Calculated properties

CuNi(11-20) surface (P-6m2, #187), film thickness 6.2 Å; DFT (PBEsol); magnetic moment 0.2 μ_B/atom
rutile VO2(1 0 0) surface, film thickness 6.8 Å; DFT (PBE); magnetic moment 0.3 μ_B/atom
ReK2ICl5 (I4mm, #107); DFT (PBE); magnetic moment 0.3 μ_B/atom
gamma′-Ni3Al (Pm-3m), (111) surface, 4.1 Å film; optB88-vdW; magnetic moment 0.2 μ_B/atom
PtCo2Fe3 (P2/m, #10); BLYP; magnetic moment 2.0 μ_B/atom
AlFe, (110) surface slab, thickness ≈ 8 Å, Rh substituted for the outermost Al; DFT (r2SCAN); magnetic moment 1.6 μ_B/atom
Co4FeMn3B4 (Amm2, #38); DFT (PBEsol); magnetic moment 0.8 μ_B/atom
CeRuPO (P4/nmm); DFT (PBE); magnetic moment 0.2 μ_B/atom [expt.: saturation moment per atom 0.1075 μB (tetragonal ZrCuSiAs type, single crystal, along c, 2 K, SQUID magnetization)]
NiAu (C2/m); vdW-DF-C09; magnetic moment 0.2 μ_B/atom
RuTiO4(1 0 0) surface (Cmmm, #65), film thickness 6.5 Å; DFT (PBE); magnetic moment 0.3 μ_B/atom
ferrite (Fe), (1 1 0) slab, film thickness 4.0 Å; DFT (PBEsol); magnetic moment 2.7 μ_B/atom
VAu4 (I4/m), (110) surface, 9.2 Å film; rSCAN; magnetic moment 0.5 μ_B/atom
Heusler SnCo2Ti(1 1 0) surface, film thickness 6.4 Å; DFT (LDA); magnetic moment 0.0 μ_B/atom
FeCo (P-6m2, #187); DFT (PBE); magnetic moment 2.1 μ_B/atom [expt.: FeCo (Pm-3m): net moment 2.42 μB/atom (at room temperature, by vibrating sample magnetometry, on an annealed powder)]
NbTiO4 (I-4m2, #119); r2SCAN+rVV10; magnetic moment 0.1 μ_B/atom
Mn2Fe4CoNi (P4mm); DFT (r2SCAN); magnetic moment 2.6 μ_B/atom
Co3Ge2(11-20) surface (P-6m2, #187), film thickness 7.9 Å; DFT (r2SCAN); magnetic moment 0.8 μ_B/atom
V2CuO6(1 0 0) surface (P-1, #2), film thickness 3.5 Å; DFT (PBEsol); magnetic moment 0.1 μ_B/atom
AlVLi2O4(1 0 0) surface (Pmmn, #59), film thickness 4.0 Å; DFT (PBEsol); magnetic moment 0.2 μ_B/atom
CrHf2CN2 (P3m1); DFT (PBEsol); magnetic moment 0.3 μ_B/atom
Fe7Ta6 (R-3m, #166); DFT (PBEsol); magnetic moment 0.6 μ_B/atom
NiFe2(1 1 0) surface (I4/mmm, #139), film thickness 8.6 Å; DFT (PBEsol); magnetic moment 2.0 μ_B/atom
Hf2TiVO8 (C222); DFT (r2SCAN); magnetic moment 0.1 μ_B/atom
CoIrRu(1 0 0) surface (Imm2, #44), film thickness 6.7 Å; RPBE; magnetic moment 0.6 μ_B/atom